When NbS (NiAs type, P63/mmc) at ambient pressure is measured, a = 3.32, c = 6.46 Å (with excess S, X-ray powder diffraction). According to r2SCAN, NiAs-type NbS (2.5 GPa) has a lattice constant a of 3.280 Å, a lattice constant c of 6.614 Å, a density of 6.736 g/cm³, a mean distance to the nearest neighbour of 2.514 Å, a shortest distance from Nb to its first shell of neighbours of 2.514 Å and a longest distance from Nb to its first shell of neighbours of 2.514 Å.
At the PBEsol level, TaMnIr2 (Pmmm) (8 GPa) (remark: not the ground state) shows a longest distance from Mn to its first shell of neighbours of 2.716 Å and a change in volume of -2.631 %.
At the r2SCAN level, AgCuHgGeSe4 (Ama2) (uniaxial [100] strain of -1.2%) shows a lattice constant a of 8.541 Å, a lattice constant b of 8.262 Å, a lattice constant c of 11.39 Å, a density of 6.282 g/cm³, a mean distance to the nearest neighbour of 2.443 Å and a shortest distance from Hg to its first shell of neighbours of 2.569 Å.
At the r2SCAN level, ordered Sr0.5Ca0.5Y2O4 (F-43m) shows a hole mass (harmonic mean over directions) of 1.618 m_e.
According to r²SCAN+D3(BJ), C2H7N3O2 (P-1) has an electron effective mass of 3.22 m_e.
At the CHGNet 0.3.0 (machine-learned potential) level, Ca2PtAu (Amm2) (under uniaxial strain of +2.4% in the [100] direction, other dimensions fixed) (remark: without LO-TO splitting) shows a highest zone-center phonon of 154 cm-1.
According to HSE06, ordered Cd0.25Hg0.25Zn0.5S (Ama2) has an energy relative to the I-4 order of 12.74 meV/atom.
At the HSE03 level, TiMnIrNi (P4_2/mmc) (lattice parameters set to TiMnIrRu values) shows a magnetic moment of 1.5 μB/atom.
According to HSE06+D3, C2H6N10O2 (P-1) has a longest distance from O to its first shell of neighbours of 1.303 Å.
At the PBEsol+D3 level, SbS (P-3m1) (+1% biaxial strain in the (0001) plane, other dimensions held) (remark: doubtful: it relaxed to a cell whose proportions differ from the given one's by over 8%) shows a calculated band gap of 0.0 eV.
According to r2SCAN, Cu5Ir (P4/mmm) has a formation energy of 0.1 eV/atom.
According to MS-B86bl, URh2Ge2 (P4/nmm) (remark: not the ground state) has a magnetic moment of 0.4 μB/atom.
At the SOGGA11 level, ordered PbZn2S0.5Se2.5 (P3m1) shows an electron effective mass of 0.97 m_e.
Measurements on C5H6N2O4 (P-1) find a volume of 9.88 Å³/atom (293 K, diffraction). At the rVV10 level, C5H6N2O4 (P-1) shows a volume of 9 Å³/atom.
According to r2SCAN, Cs2PdIClBr2 (Pm) has a formation energy of -1.5 eV/atom.
At the LDA level, Cr2InTaO6 (R3) (remark: doubtful: it includes the strain energy of another functional's geometry) shows a formation energy of -2.1 eV/atom.